Calculated properties

formula & space group & system & functional & result & lab value \\
\hline
Cs2S3 & Cmc21 & - & PBE & ΔH_f -0.8 eV atom⁻¹ & - \\
InAlO₃ & P6₃/mmc & at a pressure of 3 GPa & rSCAN & hole effective mass m_h* harmonically averaged over directions 1.487 m_e & - \\
ordered Ge₂.₅Si₀.₅N₄ & R3̄m & (0001) in-plane biaxial strain of -3% & PBE & theoretical direct band gap 2.143 eV & - \\
ZrCo6Ge3Si3 & P-6m2 & +2.4% biaxial strain in the (0001) plane, other dimensions held & PBEsol & total energy per atom referenced to zero strain 18.19 meV atom⁻¹; average in-plane stress (tensile positive) 9.434 GPa & - \\
W6C5 & C2/m & - & LDA & ΔH_f 0.1 eV atom⁻¹ & - \\
ordered Ge₀.₂₅Si₀.₇₅ & P3m1 & (101̄0) in-plane biaxial strain of +2% & LDA & c 6.476 Å; D_calc 3.113 g/cm³; ⟨d_NN⟩ 2.366 Å; distance from germanium to the closest atom in its first coordination shell 2.375 Å; d_max from Ge to its first coordination shell 2.435 Å; strain perpendicular to the (101̄0) plane -0.876 % & - \\
SnTe₂O₆ & Pa3̄ & - & r2SCAN & average electron effective mass 0.54 m_e & - \\
GaAl₂Sb₃ & P3m1 & - & PET-MAD-S 1.6 (machine-learned potential) & isotropic shear modulus μ (Hill approximation) 26.64 GPa; VRH Young's modulus 67.94 GPa; C11 91.57 GPa; C12 32.62 GPa; C13 26.90 GPa; C33 97.53 GPa & - \\
dicobalt silicide & P6₃/mmc & at a pressure of 6 GPa & PBEsol & volume per atom 10 Å³ per atom & Co2Si (Pnma) at ambient pressure: volume 10.89 Å³/atom (diffraction) \\
ordered Sn₀.₄Si₀.₆ & C2/m & strained +2.4% in shear between [001] and [010] & PBEsol & total energy per atom referenced to zero strain 2.212 meV atom⁻¹; shearing stress (τ) 1.185 GPa & - \\
BAlP₂ & P4̄m2 & strained +4.5% in shear between [110] and [001] & HSE06@PBE & theoretical band gap 1.2 eV & - \\
BaSnTi₂O₆ & Pmm2 & - & PBE & hole effective mass m_h* harmonically averaged over directions 1.398 m_e & - \\